Simulation summary

Sr2HfO4 [Pbam, orthorhombic] by PET-OMat-S+D3(BJ) (machine-learned potential) → mean atomic volume 14.8 Å3/atom
Tl3AsSe3 [R3m, rhombohedral] by r²SCAN → mean atomic volume 30.1 Å3/atom; vs observed: volume = 28.50 Å³/atom (diffraction)